Calculated properties

We ran r²SCAN on Ni2AgSn (space group F-43m) and found that its density of states within about 0.2 eV of the Fermi energy is 0.605 states/eV per atom and its mean carrier speed at the Fermi energy is 5.911 10⁵ m/s.
When h-MgO (space group P63/mmc) (at 8 GPa) is calculated with r²SCAN, the volume is 10.4 Å³ per atom. Experiment gives MgO (Fm-3m) at ambient pressure a volume of 9.34 Å³/atom (diffraction).
We ran PBE on 2H-Au (under biaxial strain of +0.5% in the (112̄0) plane) and found that its E_strain is -0.289 meV/atom and its mean in-plane stress (negative in compression) is -0.280 GPa.
We ran PET-OMAD-S (machine-learned potential) on LiZrPt2 (space group Fm-3m) (at 2 GPa) (remark: without LO-TO splitting) and found that its ω_max(Γ) is 383 1/cm.
We ran LDA on Mo₂S₃Te (space group P3m1, No. 156) (+1.5% strain along [0001], no Poisson relaxation) and found that its E_strain is 0.584 meV/atom and its uniaxial stress (tension positive) is 0.768 GPa.
When BaPbPBr (space group Pmm2, No. 25) is calculated with PBEsol, the lowest ω_opt(Γ) (< 0 if imaginary) is -34.97 1/cm.
We ran r2SCAN+D3(BJ) on CuGaW₂O₈ (space group P2, No. 3) (-2.4% [001] uniaxial strain) and found that its theoretical direct gap Eg,dir is 0.786 eV.
When Ba₂BiVO₆ (space group P4/mmm, No. 123) is calculated with PBEsol (remark: doubtful), the spin polarization near EF is 38.98 % and the maximum local spin moment is 0.406 μ_B.
We ran PBE on Mg₆SSe₅ (space group Cm, No. 8) and found that its theoretical energy gap is 2.65 eV.
We ran PBEsol on InAlO₃ (space group R32, No. 155) (remark: doubtful) and found that its orientationally averaged effective hole mass (harmonic average) is 1.810 mₑ.
We ran HSE06 on KLaNBr (space group R3m, No. 160) (under biaxial strain of -0.8% in the (112̄0) plane) and found that its theoretical energy gap is 3.21 eV.
When AgPS₂ (space group R3̄, No. 148) is calculated with PBEsol, the ρ_calc is 4.240 g cm⁻³, the average nearest-neighbor distance is 2.236 Å, the unit-cell edge length a is 13.37 Å, the unit-cell edge length c is 9.239 Å and the avg. NN distance at the P site (3 neighbors) is 2.157 Å.